First-principles data

tetragonal copper oxide CuO(101) surface [No. 131], slab thickness = 10.2 Å; PBE; vacuum work function 5.41 eV; vs observed: CuO (C2/c): work function 5.34 eV (photoelectric threshold of semiconductor, surface possibly not fully clean)
orthorhombic Ti-Zn-Sn compound Ti₂ZnSn(110) surface [No. 47], slab thickness = 7.1 Å; r2SCAN; surface energy σ 1.34 J m-2
orthorhombic BC₂P(110) surface [No. 17], slab thickness = 11.4 Å; HSE06@PBE; ionization energy 5.20 eV
Ti2MoSi6 [C222], (001) surface, 6.5 Å film; r2SCAN; vacuum work function 3.63 eV
TiMoGe2Si2 [F222], (110) surface, 4.2 Å film; PBE; vacuum work function 4.61 eV
α-GeS, freestanding sheet, 3L; PBE0@PBE; theoretical band gap 2.83 eV; vs observed: GeS (Pnma): band gap 1.6 eV (nanostructure, 60 layers, absorption edge)
monoclinic AlAs₅Ga₅P [No. 6], Zn on the Ga site (ZnGa) (site 1 of 5), substituted fraction x = 1/10; PBE; theoretical widest band gap in the vicinity of the Fermi level 0.498 eV; theoretical ε(lowest unoccupied) − ε(highest occupied) 0.000 eV
orthorhombic Sb₂Te₃ [No. 62], freestanding sheet, thickness 1 layer; PBE+D3(BJ); ΔE_f 0.04 eV per atom
TlSe [P63/mmc]; PBE; near-Fermi-level density of states (DOS, window half-width ≈ 0.2 eV) 0.543 states/eV per atom; average Fermi velocity 5.391 10⁵ m/s
orthorhombic niobium molybdenum nitride NbMoN₂ [No. 25], neutral antisite Nb on the Mo sublattice (NbMo), supercell of 32 atoms; PBEsol; near-Fermi-level density of states (DOS, window half-width ≈ 0.4 eV) 0.363 states/eV per atom
Ag2AlGaO2Se2 [Pm]; LDA (remark: doubtful: it includes the strain energy of another functional's geometry); mixing energy relative to AgAlOSe and AgGaOSe in the R3m structure 0.836 meV/atom
B2 AlCo [No. 221], Ni on the Co site (NiCo), 25% Ni substitution; PBEsol; lattice constant a 2.835 Å; average of the 8 shortest interatomic distances from the doping site 2.455 Å; change in average atomic volume 1.324 %
monoclinic Al₃As₂Ga₄InSb₆ [No. 6]; PET-OMat-S (machine-learned potential); Voigt–Reuss–Hill shear modulus 28.26 GPa; aggregate Young's modulus Y (VRH) 70.81 GPa; highest Gamma-point phonon wavenumber of the calculated cell 317.7 cm⁻¹; mixing energy relative to InGa₄Al₃As₈ and InGa₄Al₃Sb₈ in the Pm structure 12.93 meV/atom
ε-NTa(10-10) surface [No. 189], slab thickness = 7.4 Å; LDA; near-Fermi-level density of states (DOS, window half-width ≈ 0.2 eV) 0.378 states/eV per atom
Ga2Al2SiO8 [Cm], N substituting for O (next to 2 Al and 1 Si), 12.5% N; PBEsol; total spin moment m_s of the cell 1 μ_B; largest local spin magnetic moment μ_spin 0.527 μ_B
LuNbSe6 [Pm], sheet, 2 layers; WC (remark: doubtful); near-Fermi-level density of states (DOS, window half-width ≈ 0.2 eV) 0.239 states/eV per atom
hexagonal WO3 [P6/mmm]; PBEsol; volume per atom 15.0 Å³/atom; vs observed: volume 14.99 Å³/atom (diffraction)
rock-salt YS [Fm-3m], neutral S vacancy, 32-atom cell, Y-rich; LDA (remark: doubtful: it includes the strain energy of another functional's geometry); formation energy 0.04 eV
orthorhombic rubidium potassium sulfide RbKS₃ [No. 36]; r2SCAN; lattice constant a 7.518 Å; unit cell dimension b 10.02 Å; lattice constant c 7.634 Å; density 2.549 g cm⁻³; mean NN distance 2.544 Å; shortest interatomic distance d_min 2.083 Å
indium phosphide InP, (110) slab, around 10 angstroms thick, outermost phosphorus swapped out for antimony; HSE06@PBE; CBM depth below vacuum 3.73 eV
monoclinic titanium platinum silicide TiPtSi₂ [No. 11]; PBEsol; near-Fermi-level density of states (DOS, window half-width ≈ 0.2 eV) 0.322 states/eV per atom
monoclinic ordered Ge₀.₄Si₀.₆(001) surface [No. 12], 5.3 Å thick hydrogen-passivated film; LDA; theoretical band gap 2.20 eV
hexagonal titanium germanide Ti₅Ge₃ [No. 193], Mg on the Ti site (MgTi) (8-fold site), substituted fraction x = 1/20; WC; near-Fermi-level density of states (DOS, window half-width ≈ 0.4 eV) 0.744 states/eV per atom
tetragonal indium aluminum phosphide In₂AlP₃ [No. 119]; SevenNet-0 (machine-learned potential); volume per atom 24.4 Å³/atom
ZnSiN2 [P3m1], neutral Zn vacancy, under -0.75% of biaxial strain in the (0001) plane (on the ordered crystal's own axes), 36-atom cell, from the pure elements; LDA (remark: doubtful: it includes the strain energy of another functional's geometry); formation energy 3.50 eV
trigonal Ga₂NP(11-20) surface [No. 156], slab thickness = 3.6 Å; PW91 (remark: doubtful: it includes the strain energy of another functional's geometry); surface energy σ 0.48 J m-2
monoclinic ordered Bi₂Se₁.₅Te₁.₅ [No. 10]; HSE06; theoretical band gap 0.54 eV
tetragonal Br₄Cl₂Cs₂PbSn [No. 139]; PET-MAD-S 1.6 (machine-learned potential); highest Gamma-point phonon wavenumber of the calculated cell 237.9 cm⁻¹
trigonal Co-Cu-Al compound CoCuAl [No. 156]; PBE; bulk modulus B 135 GPa
manganese nickel chloride MnNiCl₄, freestanding sheet; PBEsol; lattice constant a 3.512 Å; unit cell dimension b 6.090 Å; separation of the outermost nuclei along the surface normal 2.740 Å
tetragonal rubidium zinc arsenide RbZn₄As₃ [No. 123], neutral antisite As on the Zn sublattice (AsZn), 32-atom supercell, elemental reference states; r2SCAN; formation energy 2.19 eV
RuNiGe2 [P21]; PBE; lowest zone-center optical phonon frequency (negative if imaginary) 103.3 cm⁻¹